Crystal & Symmetry & Case & Theory & Volume per atom [Å3/atom] & measured \\
\hline
D022 niobium trialuminide & - & -1% [100] uniaxial strain & GGA-PBEsol & 15.6 & - \\
K$_{2}$AlH$_{5}$ (potassium aluminum hydride) & P4/mmm & - & r²SCAN & 15.4 & - \\
LaCdSi (lanthanum cadmium silicide) & P6$_{3}$/mmc & - & GGA-PBEsol & 24.1 & - \\
NbRh intermetallic & P4/mmm & - & DFT-LDA & 15.0 & volume 15.38 Å³/atom (diffraction) \\